At the GGA-PBEsol level, NbVMo2 (Fm-3m) shows a density of states within about 0.2 eV of the Fermi level of 0.664 states/eV per atom, a mean Fermi velocity of 6.855 10⁵ m/s, a shear modulus (Hill average) of 82.54 GPa, a Young's modulus (Hill average) of 221.7 GPa, an elastic constant C11 of 399.9 GPa and an elastic constant C12 of 152.6 GPa.
At the GGA-PBEsol level, Sc₂CuPd (Fm3̄m) (on the lattice of Sc2PtPd) shows a density of states within about 0.2 eV of the Fermi level of 0.739 states/eV per atom, a mean Fermi velocity of 4.879 10⁵ m/s, a Drude plasma energy (mean over directions) of 5.574 eV and a resistivity times mean free path, ρλ (mean over directions) of 8.612 10⁻¹⁶ Ω m².
According to TPSS, Hf2SnSb3 (P-4m2) (+1.5% biaxial strain in the (100) plane) has a density of states within about 0.2 eV of the Fermi level of 0.380 states/eV per atom.
Experiment gives NiFe (alloy, Fm-3m) an ordered moment of 2.6 μB (for Fe, neutron diffuse scattering). According to WC, tetrataenite (NiFe) has a density of states within about 0.2 eV of the Fermi level of 0.652 states/eV per atom, a mean Fermi velocity of 4.429 10⁵ m/s, a spin polarisation near the Fermi level of -42.30 % and a largest spin moment on one atom of 2.638 μB.
At the GGA-PBEsol level, NiAuIn₄ (P4/mmm) shows a density of states within about 0.2 eV of the Fermi level of 0.364 states/eV per atom.
At the r2SCAN+SOC level, SrRhSi (P4/nmm) shows a density of states within about 0.2 eV of the Fermi level of 0.472 states/eV per atom.
At the r²SCAN level, HfSc3Ir2 (Fmm2) shows a density of states within about 0.2 eV of the Fermi level of 1.130 states/eV per atom.
According to r²SCAN, ZrTi₂AgN (P4/mmm) has a density of states within about 0.2 eV of the Fermi level of 0.791 states/eV per atom.
At the HSE06+D3(BJ) level, TiSnS3Se (Pm) (at 4 GPa) shows a density of states within about 0.2 eV of the Fermi level of 0.063 states/eV per atom.
At the AM05 level, HgSnSe (Cmme) (at 3 GPa) shows a density of states within about 0.2 eV of the Fermi level of 0.139 states/eV per atom.
According to optB88-vdW, ScIn2Al (P4/mmm) has a density of states within about 0.2 eV of the Fermi level of 0.490 states/eV per atom.
Experimentally, Ir (Fm-3m) has a product of resistivity and mean free path of 3.8 10⁻¹⁶ Ω m² (film, 295 K, by Fuchs' model, Fuchs-Sondheimer fit of resistivity against thickness). According to vdW-DF2, fcc Ir has a density of states within about 0.2 eV of the Fermi level of 1.158 states/eV per atom, a mean Fermi velocity of 6.602 10⁵ m/s, a Drude plasma energy (mean over directions) of 9.583 eV and a resistivity times mean free path, ρλ (mean over directions) of 3.932 10⁻¹⁶ Ω m².
At the r2SCAN+D3(BJ) level, TiTe₃ (Cmcm) shows a density of states within about 0.2 eV of the Fermi level of 0.302 states/eV per atom.
At the WC level, Mg₂TiRh₄In (P4/mmm) (remark: doubtful: the average over energy may be far from the value at the Fermi level itself, and can even change the other way) shows a density of states within about 0.2 eV of the Fermi level of 0.236 states/eV per atom.
At the WC level, MgScZnGa (Pmmm) shows a density of states within about 0.2 eV of the Fermi level of 0.371 states/eV per atom and a mean Fermi velocity of 6.618 10⁵ m/s.
According to HSE, VFeSb (P63/mmc) (-3% uniaxial strain along [1-100]) has a density of states within about 0.2 eV of the Fermi level of 0.429 states/eV per atom.
At the GAM level, TiNi₂Ge (P6₃/mmc) (on the lattice of ZrNi2Ge) shows a density of states within about 0.2 eV of the Fermi level of 0.797 states/eV per atom.
At the HSE level, ScAgCuIn (F4̄3m) shows a density of states within about 0.2 eV of the Fermi level of 0.300 states/eV per atom and a mean Fermi velocity of 7.320 10⁵ m/s.
According to HSEsol+SOC, CuPd₂In₃ (P4/mmm) has a density of states within about 0.2 eV of the Fermi level of 0.253 states/eV per atom.
According to SCAN, In₄N₃Sb (R3m) has a density of states within about 0.2 eV of the Fermi level of 0.179 states/eV per atom.
At the rev-vdW-DF2 level, Zr₄AgAl₃ (Pmmm) shows a density of states within about 0.2 eV of the Fermi level of 0.788 states/eV per atom.
At the HSE12 level, V₆WGe (Pm3̄) shows a density of states within about 0.2 eV of the Fermi level of 0.420 states/eV per atom.
According to HISS+SOC, WPtGe (P4/nmm) has a density of states within about 0.2 eV of the Fermi level of 0.482 states/eV per atom.
At the HSE12 level, CaFePtSi₂ (I4̄m2) shows a density of states within about 0.2 eV of the Fermi level of 0.217 states/eV per atom.
At the SCAN level, Na2CdSbH (P4/mmm) shows a density of states within about 0.2 eV of the Fermi level of 0.139 states/eV per atom.
According to r²SCAN, Ca₂Ag₂Al (Immm) has a density of states within about 0.2 eV of the Fermi level of 0.413 states/eV per atom.
Experiment gives unstrained Fe3Pt (Pm-3m) an ordered moment of 2.7 μB (for Fe). At the DFT-LDA level, L12 Fe3Pt (Pm-3m) (+2.4% biaxial strain in the (110) plane) shows a density of states within about 0.2 eV of the Fermi level of 1.272 states/eV per atom, a mean Fermi velocity of 2.806 10⁵ m/s, a spin polarisation near the Fermi level of -47.01 % and a largest spin moment on one atom of 2.621 μB.
At the HSE level, W₂TiC₂Si (Amm2) shows a density of states within about 0.2 eV of the Fermi level of 0.422 states/eV per atom.
At the SCAN level, Ti₆SnTe₂ (P6̄2m) shows a density of states within about 0.2 eV of the Fermi level of 0.903 states/eV per atom, a spin polarisation near the Fermi level of 43.63 % and a largest spin moment on one atom of 0.406 μB.
At the r2SCAN+SOC level, BaRuCoAs2 (I-4m2) shows a density of states within about 0.2 eV of the Fermi level of 0.427 states/eV per atom.
According to WC, Ti₂AlC (R3m) has a density of states within about 0.2 eV of the Fermi level of 0.357 states/eV per atom and a mean Fermi velocity of 4.051 10⁵ m/s.
At the HSE level, Nb₂Ti₂CN₃ (Pm) (on the lattice of Nb2W2CN3) shows a density of states within about 0.2 eV of the Fermi level of 0.204 states/eV per atom, a spin polarisation near the Fermi level of 19.22 % and a largest spin moment on one atom of 0.595 μB.